Crystal  Space group  Case  Functional  V/N [Å3/atom]  observed
cubic ZrAl₃  -  under an applied pressure of 6 GPa  vdW-DF3-opt1  16.1  ZrAl3 (I4/mmm) at ambient pressure: volume = 17.26 Å³/atom (diffraction)
Pt2CoAl3  P4/mmm  +0.75% uniaxial strain along [110]  HSE06  13.3  -
GaAl₂PAs₂  I4̄m2, no. 119  -  PET-MAD-S 1.6 (machine-learned potential)  22.1  -
filled beta-cristobalite-type CsTaN₂  Fd3̄m, no. 227  -  LAK  22.3  -
PtCu₅  P4/mmm, no. 123  -  SG4  12.1  -
LiZn₂GaS₄  I4̄2m, no. 121  -  r2SCAN+D4  19.4  -
AgAuHgSiSeTe₃  P1, no. 1  -  HSE06  29.9  -
TaPt₂SSe₅  P3m1, no. 156  (0001) in-plane biaxial strain of +0.8%  r2SCAN+D3(BJ)  21.5  -
Ti₄NiPd  Cmmm, no. 65  -  OFR2  15.0  -
rock-salt TiC  Fm3̄m, no. 225  [001] axis strained uniaxially by -1.5%  LDA  9.6  unstrained TiC (Fm-3m): volume = 10.13 Å³/atom (diffraction)
Zn2CdHgS3Se  Amm2  +2.25% biaxial strain in the (100) plane  Stillinger-Weber (force field)  23.7  -
Hf4TiS6Se4  P3m1  -  rVV10  23.3  -